First-principles data

Within DFT-r2SCAN, CaAsP [Cc] is found to have an effective mass of electrons along the crystallographic b axis of 0.33 m0, an electron effective mass in a direction tilted 2 degrees from the c axis of 0.52 m0 and a me* at 2° from the (100) plane normal of 0.88 m0. BaSeO4 [P21/c] was studied in DFT-HSE06, where its calculated min. direct gap equals 6.16 eV and its bandgap calculated with spin–orbit coupling (SOC) equals 6.09 eV. Within DFT-r2SCAN, Pr2Ru3Ge5 [Ibam] is found to have a V/N of 18 Å³ per atom. When Pr2Ru3Ge5 (P4/mnc) is measured, the volume is 17.77 Å³/atom (298 K, diffraction). C₆H₂₂CuN₄O₈ [P1̄, no. 2] was studied in r²SCAN+rVV10, where its formation energy from the elements equals -0.6 eV per atom.